r2SCAN+U+rVV10 run on CrCu6O8 (space group Fm-3m, No. 225) finished: theoretical direct band gap = 0.74 eV
r2SCAN run on A15 SbV3 (space group Pm-3n, No. 223) finished: mean atomic volume = 14.8 A^3/atom [lab value: volume 15.07 Å³/atom (diffraction)]